First-principles data

Q: What does r²SCAN give for Y5Bi4Te (space group I4/m)?
A: The volume per atom is 31.2 Å^3/atom.

Task: estimate the GGA-PBEsol result for AgAl (space group P2₁/m).
Answer: volume per atom 16.6 Å^3/atom
As measured, AgAl (R-3m) has a volume of 17.18 Å³/atom (diffraction).